According to r2SCAN meta-GGA, the W(V) defect in Ti4VGe3 (titanium vanadium germanide) [C2/c, no. 15] (1 in 4) has an a of 11.11 Å, a unit-cell edge length b of 9.912 Å, a c of 5.026 Å, a doped-site bond distance d_avg, averaged over the 6 nearest neighbours of 2.574 Å and a ΔV/V (per-atom volumes) of 0.496 %. According to r2SCAN meta-GGA, Mn substituting for Co (site 7 of 7) in Fe5Co7 [P3m1] (4.76% Mn) has an a of 2.488 Å, a c of 25.46 Å, a doped-site bond distance d_avg, averaged over the 12 nearest neighbours of 2.560 Å and a ΔV/V (per-atom volumes) of 0.505 %. At the HSE06 hybrid DFT level, CdPb2SSe2 [I4mm, no. 107] shows an a of 4.247 Å, a c of 17.69 Å, a density ρ of 7.461 g/cm3, a nearest-neighbor distance averaged over all atoms of 2.781 Å and a shortest interatomic distance of 2.634 Å. According to r2SCAN meta-GGA, the Nb(Ta) defect in Ta2RuCo5 intermetallic [Cmmm, no. 65] (1 in 8) has an a of 7.303 Å, a unit-cell edge length b of 7.322 Å, a c of 3.650 Å, a doped-site bond distance d_avg, averaged over the 12 nearest neighbours of 2.585 Å and a ΔV/V (per-atom volumes) of 0.016 %. According to r2SCAN meta-GGA, the Si(Ge) defect (next to 2 Co and 4 Fe) in Fe5CoGe6 (iron cobalt germanide) [P2/m, no. 10] (1 in 12) (remark: doubtful) has an a of 5.008 Å, a unit-cell edge length b of 4.015 Å, a c of 8.451 Å, a doped-site bond distance d_avg, averaged over the 6 nearest neighbours of 2.426 Å and a ΔV/V (per-atom volumes) of -1.058 %. According to r2SCAN meta-GGA, the Sn(Ni) defect in Ti3NiS6 (titanium nickel sulfide) [P-31c, no. 163] (1 in 4) has an a of 5.898 Å, a c of 11.97 Å, a doped-site bond distance d_avg, averaged over the 6 nearest neighbours of 2.847 Å and a ΔV/V (per-atom volumes) of 6.579 %. According to r2SCAN meta-GGA, Cr6GaGe [Pm-3] has an a of 4.541 Å, a density ρ of 8.056 g/cm3, a nearest-neighbor distance averaged over all atoms of 2.335 Å and an avg. distance from Ga to its 12 NNs of 2.539 Å. According to r2SCAN meta-GGA, P substituting for Te (site 5 of 6) in ZnCdTe2 [P3m1] (1 in 18) has an a of 4.418 Å, a c of 22.14 Å, a doped-site bond distance d_avg, averaged over the 4 nearest neighbours of 2.494 Å and a ΔV/V (per-atom volumes) of -2.131 %. According to r2SCAN meta-GGA, Al4AsInP4 [Imm2, no. 44] has an a of 3.952 Å, a unit-cell edge length b of 3.962 Å and a c of 28.04 Å. At the HSE06 hybrid DFT level, F6GeSr [P312, no. 149] shows an a of 5.356 Å, a c of 5.046 Å, a density ρ of 3.632 g/cm3, a nearest-neighbor distance averaged over all atoms of 1.883 Å and an avg. distance from Ge to its 6 NNs of 1.803 Å. At the DFT (PBEsol) level, the Ag(Ti) defect in Ruddlesden–Popper O7Sr3Ti2 [I4/mmm, no. 139] (25% Ag) shows an a of 3.916 Å, a c of 20.28 Å, a doped-site bond distance d_avg, averaged over the 6 nearest neighbours of 2.040 Å and a ΔV/V (per-atom volumes) of 1.927 %. At the r2SCAN meta-GGA level, the Ga(Zn) defect (next to 4 Al, 4 Ta and 4 Zn) in Ta2Zn3Al3 intermetallic [Pmmm, no. 47] (1 in 12) shows an a of 3.932 Å, a unit-cell edge length b of 3.961 Å, a c of 7.758 Å, a doped-site bond distance d_avg, averaged over the 12 nearest neighbours of 2.790 Å and a ΔV/V (per-atom volumes) of 0.213 %. At the HSE06 hybrid DFT level, the Au(In) defect in corundum-type In2O3 [R-3c, no. 167] (1 in 12) shows an a of 5.497 Å, a c of 14.58 Å, a doped-site bond distance d_avg, averaged over the 6 nearest neighbours of 2.211 Å and a ΔV/V (per-atom volumes) of 0.247 %. Experiment gives NaBa3RuO6 (R-3c) a = 10.107, c = 11.872 Å (diffraction). According to r2SCAN meta-GGA, NaBa3RuO6 (sodium barium ruthenium oxide) [R-3c, no. 167] (remark: not the ground state) has an a of 10.14 Å and a c of 11.87 Å. In experiments on YbNi4P2 (P42/mnm), a = 7.059, c = 3.589 Å (powder X-ray diffraction). According to r2SCAN meta-GGA, YbNi4P2 [P42/mnm] has an a of 7.042 Å and a c of 3.538 Å. At the r2SCAN meta-GGA level, the Hg(Zn) defect (site 2 of 2) in Cd2Zn3S5 (cadmium zinc sulfide) [C2, no. 5] (1 in 9) shows an a of 12.53 Å, a unit-cell edge length b of 5.622 Å, a c of 8.861 Å, a doped-site bond distance d_avg, averaged over the 4 nearest neighbours of 2.546 Å and a ΔV/V (per-atom volumes) of 1.921 %. According to r2SCAN meta-GGA, the Zn(Pd) defect (site 3 of 3) in tetragonal PdS (1 in 16) has an a of 6.475 Å, a c of 6.665 Å, a doped-site bond distance d_avg, averaged over the 4 nearest neighbours of 2.419 Å and a ΔV/V (per-atom volumes) of 0.458 %. At the r2SCAN meta-GGA level, the Ge(Al) defect (site 1 of 3) in WAl5 intermetallic [P6322, no. 182] (1 in 40) shows an a of 4.873 Å, a c of 8.829 Å, a doped-site bond distance d_avg, averaged over the 12 nearest neighbours of 2.792 Å and a ΔV/V (per-atom volumes) of 0.141 %. According to HSE06 hybrid DFT, Ba2BrCIN2 [P1, no. 1] has an a of 4.683 Å, a unit-cell edge length b of 5.650 Å, a c of 8.640 Å, a density ρ of 4.182 g/cm3, a nearest-neighbor distance averaged over all atoms of 2.289 Å and an avg. distance from I to its 4 NNs of 3.532 Å. At the r2SCAN meta-GGA level, the Ti(Hf) defect in HfZrNbN3 (hafnium zirconium niobium nitride) [P-6m2, no. 187] (1 in 8) shows an a of 3.089 Å, a c of 16.46 Å, a doped-site bond distance d_avg, averaged over the 6 nearest neighbours of 2.226 Å and a ΔV/V (per-atom volumes) of -0.690 %. According to r2SCAN meta-GGA, MnFePt2Ni12 [P4/mmm] has an a of 5.074 Å and a c of 7.138 Å. At the r2SCAN meta-GGA level, the Al(Cd) defect in AsBiCd2Cs2 [P4mm, no. 99] (1 in 8) shows an a of 4.930 Å, a c of 8.781 Å, a doped-site bond distance d_avg, averaged over the 4 nearest neighbours of 2.768 Å and a ΔV/V (per-atom volumes) of 0.290 %. According to DFT (PBEsol), Fe substituting for Pt (next to 8 Cr and 4 Pt) in Cr5Pt3 [Cmmm] (1 in 12) (remark: doubtful) has an a of 7.277 Å, a unit-cell edge length b of 7.587 Å, a c of 3.783 Å, a doped-site bond distance d_avg, averaged over the 12 nearest neighbours of 2.588 Å and a ΔV/V (per-atom volumes) of -1.801 %. According to r2SCAN meta-GGA, the Si(Ge) defect in TiCu2Ge (titanium copper germanide) [P4/mmm, no. 123] (25% Si) has an a of 3.675 Å, a c of 3.984 Å, a doped-site bond distance d_avg, averaged over the 12 nearest neighbours of 2.650 Å and a ΔV/V (per-atom volumes) of -1.050 %.